crystal	space group	system	theory	remark	valence band maximum below the vacuum level [eV]	lab value
Sn₂SSe₃	#6	sheet, 1L	HSE06@PBE	doubtful	6.44	-
HfZrSe₄	#119	(100) facet, thickness t = 10.5 Å	PBEsol	-	5.78	-
α-cristobalite SiO₂	-	(100) facet, thickness t = 5.0 Å	PBEsol	-	8.57	SiO2 (amorphous): ionisation energy 9.4 eV
Al₂ScGa₃N₆	#157	(10-10) facet, thickness t = 14.5 Å	HSEsol	-	6.80	-
alpha-SnS	#62	(010) facet, thickness t = 6.0 Å	PBE	-	5.15	SnS (Pnma): ionisation energy 4.71 eV (single crystal, 300 K, XPS)
GaLuO₃	#12	(001) facet, thickness t = 11.9 Å	PBEsol	-	6.48	-
CuPt-ordered AlGaAs₂	#160	(11-20) facet, thickness t = 8.1 Å	HSE06	-	5.59	-
MgSiN₂	#156	(11-20) facet, thickness t = 4.7 Å	HSE06@PBE	-	6.05	-
alpha-GeSe	#62	sheet, 4-layer	PBE0@PBE	-	5.16	GeSe (orthorhombic layered, Pnma): ionisation energy 5.48 eV (XPS)
As2S3	P-1	sheet, 2 layers	LDA	-	5.71	-
GeSi₄	#12	(100) facet, H-capped slab of thickness 5.6 Å	LDA	-	5.14	-
SnP₂S₆	#146	sheet, 2-layer	PBE+D3(BJ)	-	6.20	-
cristobalite-like GeSe₂	#122	(110) facet, thickness t = 10.2 Å	HSE06@PBE	-	6.70	-
pyrite-type NiS₂	#205	(110) facet, thickness t = 3.9 Å	PBEsol	-	5.47	-
Sb2Te3	R-3m	sheet, 2 layers	r2SCAN+D4	-	4.69	-
BiSbTe₃	#160	sheet, 3-layer	HSE06@PBE	doubtful	4.71	-